First-principles data

- Ca2Y2Te5 [R-3m]: HSE06 calculated E_g^dir 2.44 eV
- LiNi2AlO6 [P-31m], no spin: r²SCAN mass density 3.98 g/cm^3, E_coh per atom 4.83 eV/atom
- IrSI [Pnma]: HSE06 calculated bandgap energy 1.8 eV
- trigonal Co₂Li₅F₁₂ [P312, no. 149]: r²SCAN+U V/N 9 Å3/atom
- orthorhombic V₂TiMgN₄ [Pnnm, no. 58]: r²SCAN G-modulus 217 GPa, E 521 GPa
- monoclinic aluminium niobate: HSE06 calculated bandgap energy 5.1 eV
- orthorhombic LaBaAgTe₃ [Cmcm, no. 63]: PBE magnetic moment 0.0 μB/atom
- orthorhombic TaCsS₃ [P2₁2₁2₁, no. 19]: r²SCAN+rVV10 V/N 28 Å3/atom
- gamma-silver sulfoiodide: PBE V/N 24 Å3/atom [experiment: volume 23.06 Å³/atom (diffraction)]
- rhombohedral potassium iodate [R3m, no. 160]: r²SCAN V/N 29 Å3/atom [experiment: KIO3 (P1): volume 17.78 Å³/atom (diffraction)]
- rhombohedral AlBiO₃ [R3c, no. 161]: r²SCAN ion-clamped dielectric constant (r²SCAN) 5.48
- PbHfO3 [C2/m]: r²SCAN calculated E_g^dir 3.04 eV [experiment: PbHfO3 (perovskite, Pbam): band gap 3.4 eV (optical measurement)]
- orthorhombic InCs₂Cl₅ [Cmcm, no. 63]: G0W0 from r²SCAN calculated minimum direct gap minus fundamental gap from G0W0, excluding exciton binding 0.04 eV
- tetragonal RuOCl₂F [P4₂/mnm, no. 136]: r²SCAN+rVV10 magnetic moment 0.0 μB/atom
- tetragonal CuLuBa₂O₄ [P4/mmm, no. 123]: r²SCAN mass density 6.49 g/cm^3, E_coh per atom 5.70 eV/atom
- tetragonal FeMgK₂F₆ [P4/mmm, no. 123]: r²SCAN magnetic moment 0.0 μB/atom